Computed values

formula	space group	functional	V/N [Å³/atom]	measured
4H-Cu	-	GGA-PBEsol	11.4	Cu (Fm-3m): volume 11.83 Å³/atom (diffraction)
In2AlP3	P-3m1, No. 164	GGA-PBE	19.6	-